First-principles data

Calculations on zinc silicon nitride (space group P-6m2) with r2SCAN+D3(BJ) (remark: without LO-TO splitting) yield a highest phonon wavenumber at q = 0 (without LO–TO splitting) of 634 cm-1.
Calculations on In2B4N3P3 (space group Amm2) with PET-OMAD-S+D3(BJ) (machine-learned potential) yield an atomic volume of 14.2 Å³/atom.
With r2SCAN, we obtain for rhombohedral KNbO3 (space group R3m) a bulk elastic modulus of 125 GPa. In experiments on KNbO3 (Amm2), the bulk modulus is 142 GPa (high-pressure X-ray diffraction).
With r2SCAN, we obtain for KMgBiH6 (space group P3m1) an atomic volume of 16.1 Å³/atom.
With Stillinger-Weber (force field), we obtain for Hg6SSe5 (space group Cm) an atomic volume of 27.6 Å³/atom.
Calculations on CdI2-type hafnium diselenide (at a pressure of 1 GPa) with r2SCAN+rVV10 yield a computed lowest direct bandgap of 1.663 eV. Measurements on HfSe2 (1T, P-3m1) at ambient pressure find a smallest direct gap of 2.02 eV (reflectivity).
With PBEsol, we obtain for calcium hexaboride (space group Pm-3m) a wavenumber of the lowest-lying optical phonon at the Brillouin zone centre (negative if imaginary) of 122.8 cm-1.
With PBEsol, we obtain for ReO3-type tungstic oxide (under uniaxial strain of -1.2% in the [111] direction) a computed lowest direct bandgap of 1.574 eV. Experimentally, unstrained WO3 (P21/c) has a smallest direct gap of 3.5 eV (direct optical gap, photoelectrochemical).
With LDA, we obtain for Li6O2ClBr (space group P4/mmm) a polycrystalline shear modulus in the Voigt-Reuss-Hill approximation of 43.23 GPa, a Young's modulus (Voigt–Reuss–Hill average) of 105.0 GPa, a C11 of 110.9 GPa, a C12 of 36.78 GPa and a C13 of 36.14 GPa.
Calculations on lead indium niobate (space group P4/mmm) with MACE-MPA-0 (machine-learned potential) yield a formation energy from the elements of -1.84 eV per atom.
With rVV10, we obtain for Pb2Ge2Se3Te3 (space group Cm) an atomic volume of 29.6 Å³/atom.
With PBE, we obtain for Dy2Sm3Mn3C (space group P63/mcm) an atomic volume of 23.6 Å³/atom.
Calculations on TiCo (space group R-3m) with PBE yield a near-Fermi-level density of states (DOS, window half-width ≈ 0.2 eV) of 1.068 states/eV per atom, an avg. Fermi velocity vF of 3.584 10⁵ m/s and a relative total energy (P-6m2 phase taken as zero) of -53.87 meV per atom.
With BLYP+D3, we obtain for stishovite (SiO2) (space group P42/mnm) (at 8 GPa) a computed lowest direct bandgap of 5.314 eV. Experimentally, SiO2 (P42/mnm) at ambient pressure has an optical gap of 8.75 eV (single crystal, 290 K, optical absorption threshold).
With LDA, we obtain for MoAl (space group P-6m2) a mass density of 6.819 g/cm^3, a mean NN distance of 2.725 angstrom, a unit-cell parameter a of 2.809 angstrom, a lattice parameter c of 4.380 angstrom and an average nearest-neighbor distance at the 12-coordinate Al site of 2.767 angstrom.
Calculations on MnFePtNi9 (space group P4mm) with PBEsol yield a formation energy from the elements of -0.07 eV per atom.
With HSE06@PBE, we obtain for zinc-blende SiGe (space group F-43m) a computed lowest direct bandgap of 2.042 eV.
Calculations on Ta5As6 (space group P63/mcm) with SevenNet-0 (machine-learned potential) yield a formation energy from the elements of -0.42 eV per atom.
With PET-OMat-S (machine-learned potential), we obtain for wurtzite gallium antimonide (space group P63mc) a C44 of 23.81 GPa.
Calculations on In2GaP3 (space group Cm) (P1 site ordering) with PBE0 yield a computed band gap of 2.40 eV.
Calculations on gold (space group Fm-3m) with LDA yield a bulk elastic modulus of 193 GPa. In experiments on it, the bulk modulus is 173.2 GPa (300 K).
With PBE, we obtain for Al2H3P3O9 (space group P63/m) an atomic volume of 11.8 Å³/atom. As measured, it has a volume of 11.14 Å³/atom (293 K, diffraction).
With optB86b-vdW, we obtain for cubic lanthanum aluminum oxide (-2% equibiaxial strain in (001)) (remark: without LO-TO splitting) a highest phonon wavenumber at q = 0 (without LO–TO splitting) of 746 cm-1.
With SevenNet-0 (machine-learned potential), we obtain for Hf2ZrTi3H6 (space group Pm) (under uniaxial strain of -1.2% in the [001] direction) an energy relative to the unstrained structure of 0.623 meV per atom and a uniaxial normal stress (compression negative) of -1.442 GPa.
With rigid-ion Morse (force field), we obtain for Mg3ZnO4 (space group R-3m) (-1.5% equibiaxial strain in (10-10)) an atomic volume of 9.2 Å³/atom.
With LDA, we obtain for Mg2SSe (space group P3m1) an atomic volume of 23.6 Å³/atom.
Calculations on ZrTaAlC (space group P-3m1) with LDA yield a near-Fermi-level density of states (DOS, window half-width ≈ 0.2 eV) of 0.338 states/eV per atom.
Calculations on SnHgSeTe (space group Pmm2) with PET-OMat-S (machine-learned potential) yield an atomic volume of 30.2 Å³/atom.
With LDA, we obtain for TaVCrC (space group P-3m1) (at 6 GPa) an atomic volume of 11.5 Å³/atom.
With SevenNet-l3i5 (machine-learned potential), we obtain for YTaAg2Cu8 (space group R3m) (+1% biaxial strain in the (0001) plane) an atomic volume of 14.5 Å³/atom.
With PBEsol, we obtain for InSnO3Br (space group Pmmm) an atomic volume of 15.8 Å³/atom.
With PBE, we obtain for Ta2Nb3N5 (space group P-6m2) (-2.25% biaxial strain in the (0001) plane) (remark: without LO-TO splitting) a highest phonon wavenumber at q = 0 (without LO–TO splitting) of 630 cm-1.